DFT results

zinc-blende GaAs (space group F-43m); DFT (r2SCAN); static dielectric constant 13.6 [lab value: static permittivity = 12.9 (4 K, infrared optical data)]
V2AlC MAX phase (space group P63/mmc); LAK; bulk modulus K 187 GPa [lab value: bulk modulus = 152 GPa (sound velocities)]
ε-FeSi (space group P213); DFT (PBE); speed of sound for longitudinal waves 8.02 km/s; transverse elastic wave velocity 4.73 km/s; Θ_D 702 K [lab value: Debye temperature = 515 K (calorimetric)]
wurtzite CdS (space group P63mc, No. 186); hybrid DFT (HSE06) (remark: the highest of several in any direction); longitudinal optical phonon frequency at the Γ point 297 cm^-1 [lab value: zone-centre LO phonon = 38 meV (approximate value)]
GdPd (space group Cmcm, No. 63); BEEF-vdW; formation energy -0.86 eV per atom [lab value: formation enthalpy = -165.2 kJ/mol (powder, direct synthesis calorimetry)]
SbAs (space group R3m, No. 160); DFT (r2SCAN); formation energy 0.00 eV per atom
Ni2TaAl (space group Fm-3m); AM05; formation energy -0.47 eV per atom
half-Heusler TiCoSn; r2SCAN0; average volume per atom 18.1 Å^3/atom [lab value: volume = 17.97 Å³/atom (diffraction)]